Simulation summary

At the DFT-r2SCAN level, cubic antiperovskite Rb$_{3}$OBr shows a formation energy per atom of -1.4 eV/atom.
According to DFT-r2SCAN, tetragonal KCuNiO$_{3}$ (P4$_{1}$22) has a volume of 14 Å³/atom.
According to DFT-r2SCAN, monoclinic LiNdO$_{2}$ (P2$_{1}$/c) (remark: 4f moments left out) has a net spin moment of 0.0 μ_B/atom.
At the r2SCAN+rVV10 level, CaMgTe2 (I-42d) shows a volume of 38 Å³/atom.
According to r2SCAN+rVV10, trigonal As$_{2}$Te (P$\bar{3}$m1) has a crystal density of 5.64 g/cm^3, a decomposition energy (negative if stable) of 87 meV atom⁻¹, a cohesive energy of the solid of 2.79 eV/atom and a density of states at the Fermi level of 0.12 per eV per atom.
At the DFT-PBE level, Na3InF6 (P21/c) shows a theoretical smallest valence-to-conduction band separation at the same k-point of 5.18 eV.
According to r2SCAN+rVV10, tetragonal TlAg$_{2}$AlS$_{4}$ (I$\bar{4}$) has a net spin moment of 0.0 μ_B/atom.
According to DFT-PBE, V3Ga2B4 (P-6m2) has a formation energy per atom of -0.6 eV/atom.
According to DFT-r2SCAN, tetragonal LiBF$_{4}$ (I4$_{1}$/amd) has a theoretical smallest valence-to-conduction band separation at the same k-point of 10.11 eV.
According to DFT-r2SCAN, tetragonal NiFeN (P4/mmm) has a crystal density of 7.31 g/cm^3, a decomposition energy (negative if stable) of 97 meV atom⁻¹, a cohesive energy of the solid of 4.73 eV/atom and a density of states at the Fermi level of 0.58 per eV per atom.
According to DFT-PBE, Fe2HfSn (Fm-3m) has a net spin moment of 0.0 μ_B/atom.
At the r2SCAN+U with spin-orbit coupling level, calcite-type FeBO$_{3}$ shows a θ$_{cant}$ of 0.75 ° and a weak ferromagnetic component of the moment per magnetic ion of 0.063 Bohr magnetons.
At the DFT-r2SCAN level, monoclinic Na$_{2}$Ge$_{3}$P$_{3}$ (C2/m) shows a crystal density of 3.28 g/cm^3, a decomposition energy (negative if stable) of -21 meV atom⁻¹ and a cohesive energy of the solid of 3.32 eV/atom.
At the r2SCAN+U fit to orders, Monte Carlo level, MnF2 (Pbcn) shows a Néel temperature from energy mapping of 60 K. Experimentally, MnF2 (P42/mnm) has a Néel temperature of 67.336 K (19F NMR).
According to DFT-r2SCAN, cubic ReP (P2$_{1}$3) has a formation energy per atom of -0.3 eV/atom.
At the r2SCAN with independent particles and HSE06's gap level, β-TeO$_{3}$ (gap: HSE06, wavelength: 589, thickness: 500) shows a difference in optical absorption threshold between polarizations of 0.05 eV, an optical absorption coefficient α at 589 nm of 0.00 per μm, a maximum theoretical power conversion efficiency (PCE) of a solar absorber layer 500 nm thick of 2.1 %, an ε$_{∞}$ (IPA) of 4.28 and an Abbe no. of 18.9.
At the DFT-r2SCAN level, Li2MgZnAs2 (I-42d) shows a volume of 18 Å³/atom.
At the DFT-r2SCAN level, tetragonal RhPdAs (P4/nmm) shows a formation energy per atom of -0.5 eV/atom.
According to DFT-PBE, hexagonal HfSe$_{2}$ (P6$_{3}$22) (nonmagnetic calculation) has a volume of 28 Å³/atom.
At the DFT-r2SCAN level, Hf2Al (I4/mcm) shows a net spin moment of 0.0 μ_B/atom.
At the DFT-r2SCAN level, Heusler Pd$_{2}$HfAl shows a G of 22 GPa and an E of 64 GPa.
At the r2SCAN+rVV10 level, HBr3 (P-1) shows a volume of 27 Å³/atom.
According to DFT-r2SCAN, trigonal BaBi$_{2}$O$_{6}$ (P$\bar{3}$1m) has a formation energy per atom of -1.5 eV/atom.
At the r2SCAN+U+rVV10 level, monoclinic Mn$_{3}$F$_{8}$ (P2) shows a formation energy per atom of -2.8 eV/atom.
According to DFT-r2SCAN, hexagonal TlZrSe$_{2}$ (P6$_{3}$/mmc) has a formation energy per atom of -1.2 eV/atom.
At the DFT-r2SCAN level, cubic Na$_{2}$LiAlF$_{6}$ (Fm$\bar{3}$m) shows a volume of 11 Å³/atom. Experimentally, Na2LiAlF6 (P21/c) has a volume of 10.63 Å³/atom (293 K, diffraction).
According to DFT-PBE, orthorhombic YNiAl$_{2}$ (Cmcm) has a net spin moment of 0.0 μ_B/atom.
At the DFT-r2SCAN level, tetragonal BaZnBr$_{4}$ (P$\bar{4}$2$_{1}$c) shows a formation energy per atom of -1.8 eV/atom.
At the DFT-r2SCAN level, cubic ordered Ba$_{0.25}$Sr$_{0.75}$O (Pm$\bar{3}$m) shows a crystal density of 5.26 g/cm^3, a decomposition energy (negative if stable) of 43 meV atom⁻¹ and a cohesive energy of the solid of 5.23 eV/atom.
At the DFT-HSE06 level, Li2AlCrO4 (R-3m) shows a formation energy per atom of -2.6 eV/atom.
According to GW (G0W0 from r2SCAN), RbLuMg3Se5 (P63mc) (start: r²SCAN) has a theoretical energy gap of 4.0 eV.
According to DFT-r2SCAN, hexagonal Mg$_{2}$NCl (P6$_{3}$/mmc) has a net spin moment of 0.0 μ_B/atom.